{"formula": "Ti₃In₃Al₂", "sg": "P-62m", "xc": "HSE06", "remark": "without LO-TO splitting", "highest optical phonon frequency at Γ [1/cm]": 324}
{"formula": "FeNi₇", "sg": "Fm-3m", "case": "in the FePd₇ lattice", "xc": "EAM (force field)", "remark": "without LO-TO splitting", "highest optical phonon frequency at Γ [1/cm]": 150}
{"formula": "LaRuGe₂", "sg": "R-3m", "case": "in the LaNiGe₂ lattice", "xc": "PBEsol", "remark": "without LO-TO splitting", "highest optical phonon frequency at Γ [1/cm]": 267}
{"formula": "TiNH", "sg": "F-43m", "case": "in the ZrNH lattice", "xc": "HSE06", "remark": "without LO-TO splitting", "highest optical phonon frequency at Γ [1/cm]": 866}
{"formula": "MgRhPdZn", "sg": "F-43m", "xc": "r2SCAN", "remark": "without LO-TO splitting", "highest optical phonon frequency at Γ [1/cm]": 303}
{"formula": "BaMoO4", "sg": "P21/m", "xc": "PET-OMAD-S (machine-learned potential)", "remark": "without LO-TO splitting", "highest optical phonon frequency at Γ [1/cm]": 893, "lab value": "BaMoO4 (I41/a): highest zone-centre phonon 892 cm⁻¹ (spontaneous Raman)"}
{"formula": "Sc₂InAlN₄", "sg": "R-3m", "case": "biaxially strained by -0.75% in the (0001) plane", "xc": "r2SCAN", "remark": "without LO-TO splitting", "highest optical phonon frequency at Γ [1/cm]": 703}
{"formula": "Ga₂Al₃As₅", "sg": "Cm", "case": "-2.4% [100] uniaxial strain", "xc": "HSE06", "remark": "without LO-TO splitting", "highest optical phonon frequency at Γ [1/cm]": 381}
{"formula": "BiInF₄", "sg": "C2/c", "case": "in the LuInF₄ lattice", "xc": "PET-MAD-S 1.6 (machine-learned potential)", "remark": "without LO-TO splitting", "highest optical phonon frequency at Γ [1/cm]": 478}
{"formula": "AlNbO4", "sg": "I-4m2", "case": "started as I-4m2", "xc": "r2SCAN", "remark": "without LO-TO splitting", "highest optical phonon frequency at Γ [1/cm]": 707}
{"formula": "bismuthinite (Bi2S3)", "sg": "Pnma", "case": "-0.8% uniaxial strain along [001]", "xc": "rVV10", "remark": "without LO-TO splitting", "highest optical phonon frequency at Γ [1/cm]": 279}
{"formula": "RbIO3", "sg": "Pmn21", "case": "on the lattice of CsIO3", "xc": "HSE06", "remark": "without LO-TO splitting", "highest optical phonon frequency at Γ [1/cm]": 829}
{"formula": "MgSc₂SiO₆", "sg": "R-3", "xc": "PBEsol", "remark": "without LO-TO splitting", "highest optical phonon frequency at Γ [1/cm]": 740}
{"formula": "γ-InSe", "sg": "R3m", "case": "+2.25% shear strain between [1-100] and [11-20]", "xc": "HSE06+D3", "remark": "without LO-TO splitting", "highest optical phonon frequency at Γ [1/cm]": 230, "lab value": "unstrained InSe (gamma (layered), R3m): highest zone-centre phonon 227 cm⁻¹ (Raman)"}
{"formula": "BeCuAgGeTe₄", "sg": "I-4", "xc": "PBEsol", "remark": "without LO-TO splitting", "highest optical phonon frequency at Γ [1/cm]": 453}
{"formula": "Ba₃NiO₄", "sg": "I4/mmm", "xc": "PET-MAD-S 1.6 (machine-learned potential)", "remark": "without LO-TO splitting", "highest optical phonon frequency at Γ [1/cm]": 591}
{"formula": "CdMg3S2Te2", "sg": "Pm", "case": "+1.5% biaxial strain in the (001) plane, other dimensions held", "xc": "r2SCAN", "remark": "without LO-TO splitting", "highest optical phonon frequency at Γ [1/cm]": 338}
{"formula": "Zr4RuAlN2", "sg": "P-6m2", "xc": "PET-MAD-S 1.6 (machine-learned potential)", "remark": "without LO-TO splitting", "highest optical phonon frequency at Γ [1/cm]": 476}
{"formula": "Sb2ZrO5", "sg": "Cmc21", "xc": "r2SCAN", "remark": "without LO-TO splitting", "highest optical phonon frequency at Γ [1/cm]": 821}
{"formula": "Zr₂SSe₂Te", "sg": "Cm", "case": "-1.5% [010] uniaxial strain", "xc": "r²SCAN+D3(BJ)", "remark": "without LO-TO splitting", "highest optical phonon frequency at Γ [1/cm]": 305}
{"formula": "In₄P₂AsSb", "sg": "P3m1", "case": "biaxially strained by -1% in the (0001) plane", "xc": "GFN1-xTB (tight binding)", "remark": "without LO-TO splitting", "highest optical phonon frequency at Γ [1/cm]": 340}
{"formula": "Rb₂KAu₃Bi₂", "sg": "R-3m", "xc": "HSE12s", "remark": "without LO-TO splitting", "highest optical phonon frequency at Γ [1/cm]": 156}
{"formula": "HfTiZn", "sg": "P4/nmm", "xc": "MACE-MPA-0 (machine-learned potential)", "remark": "without LO-TO splitting", "highest optical phonon frequency at Γ [1/cm]": 257}
{"formula": "Ag₄Sn₂Se₃STe₂", "sg": "P1", "xc": "MACE-MPA-0+D3(BJ) (machine-learned potential)", "remark": "without LO-TO splitting", "highest optical phonon frequency at Γ [1/cm]": 313}
{"formula": "Cd₂SiS₄", "sg": "I-42m", "case": "under uniaxial strain of +3% in the [100] direction, other dimensions fixed", "xc": "PBEsol", "remark": "without LO-TO splitting", "highest optical phonon frequency at Γ [1/cm]": 518}
{"formula": "YCoZnAl₂", "sg": "I4mm", "xc": "r2SCAN", "remark": "without LO-TO splitting", "highest optical phonon frequency at Γ [1/cm]": 341}
{"formula": "MnFe₃Ni₂Ge₂", "sg": "Fmmm", "xc": "PBEsol", "remark": "without LO-TO splitting", "highest optical phonon frequency at Γ [1/cm]": 305}
{"formula": "SrLu₂S₂H₄", "sg": "I4/mmm", "xc": "SevenNet-0 (machine-learned potential)", "remark": "without LO-TO splitting", "highest optical phonon frequency at Γ [1/cm]": 1174}
{"formula": "Au₂BrI", "sg": "P4₂cm", "xc": "PBEsol+D3(BJ)", "remark": "without LO-TO splitting", "highest optical phonon frequency at Γ [1/cm]": 236}
{"formula": "Cd₄Zn₃S₅Te₂", "sg": "R3m", "xc": "PET-MAD-S 1.6 (machine-learned potential)", "remark": "without LO-TO splitting", "highest optical phonon frequency at Γ [1/cm]": 323}
{"formula": "SrPb₅Te₆", "sg": "C2/m", "case": "biaxially strained by +4.5% in the (010) plane", "xc": "PBEsol", "remark": "without LO-TO splitting", "highest optical phonon frequency at Γ [1/cm]": 119}
{"formula": "MgHg₂ZnTe₄", "sg": "P-4m2", "xc": "r2SCAN", "remark": "without LO-TO splitting", "highest optical phonon frequency at Γ [1/cm]": 270}